crystal & symmetry & system & theory & remark & result & observed \\
\hline
monoclinic MnS$_{6}$F$_{2}$ & C2/m & (010) in-plane biaxial strain of -3.6% & OFR2 & - & largest spin moment on one atom 4.470 μB & - \\
orthorhombic NiBaGe$_{2}$ & Cmcm & using the CaNiGe$_{2}$ cell parameters & DFT-HSE06 & - & density of states within about 0.2 eV of the Fermi level 0.408 states/eV per atom & - \\
tetragonal Al$_{2}$GaCr & I4/mmm & - & vdW-DF-cx & - & density of states within about 0.4 eV of the Fermi level 0.359 states/eV per atom; largest spin moment on one atom 1.582 μB & - \\
tetragonal GaBiO$_{2}$S & P4mm & - & DFT-PBEsol & - & elastic Debye temperature 330.8 K & - \\
antiperovskite Sr3SnO & Pm-3m & - & optB86b-vdW & - & shear modulus (Hill average) 39.06 GPa; Young's modulus (Hill average) 92.46 GPa; elastic constant C11 97.38 GPa; elastic constant C12 24.37 GPa; elastic constant C44 40.86 GPa; Poisson's ratio (Hill average) 0.184 & - \\
CuAu-ordered copper gallium sulfide & P$\bar{4}$m2 & - & DFT-PBEsol & without LO-TO splitting & highest zone-center phonon 350 cm-1 & CuGaS2 (chalcopyrite, I-42d): highest zone-centre phonon = 372 cm⁻¹ (Raman spectroscopy) \\
Nb$_{2}$Ir$_{2}$GaBi & I$\bar{4}$2d, No. 122 & - & DFT-r2SCAN & - & formation energy -0.48 eV/atom & - \\
Cs2HI & P4/mbm & - & DFT-r2SCAN & without LO-TO splitting & highest zone-center phonon 607 cm-1 & - \\
orthorhombic BaLi$_{2}$PH & Cmcm & - & HSEsol & - & calculated band gap 1.80 eV & - \\
C6H8N2O2Se & P21/c & - & rVV10 & - & density 1.937 g/cm³; mean distance to the nearest neighbour 1.191 Å; lattice constant a 7.771 Å; lattice constant b 12.81 Å; lattice constant c 7.781 Å; β of the conventional cell 104.1 ° & - \\
tetragonal CrCs$_{4}$Se$_{4}$ & I$\bar{4}$2m & using the Cs$_{4}$CrTe$_{4}$ cell parameters & DFT-PBEsol & - & magnetic moment 0.22 μB/atom & - \\
PtRu5Al6 & Cmmm & - & DFT-r2SCAN & - & volume 13.3 Å³/atom & - \\
rhombohedral Zr$_{2}$Al$_{4}$C$_{5}$ & R$\bar{3}$m & +1.5% [1$\bar{1}$00] uniaxial strain & DFT-r2SCAN & - & density of states within about 0.4 eV of the Fermi level 0.151 states/eV per atom; energy relative to the unstrained cell 2.841 meV/atom; uniaxial stress, positive in tension 5.095 GPa & - \\
monoclinic TaLaSr$_{2}$O$_{6}$ & C2/m & - & vdW-DF2 & doubtful: it includes the strain energy of another functional's geometry & formation energy -3.51 eV/atom & - \\
tetragonal MnGe$_{4}$Se$_{5}$ & I4 & - & DFT (LDA) & not the ground state & largest spin moment on one atom 4.024 μB & - \\
orthorhombic SnBrI & Pnma & (001) in-plane biaxial strain of +1.5% & DFT-HSE06 & - & calculated smallest direct gap 3.063 eV & - \\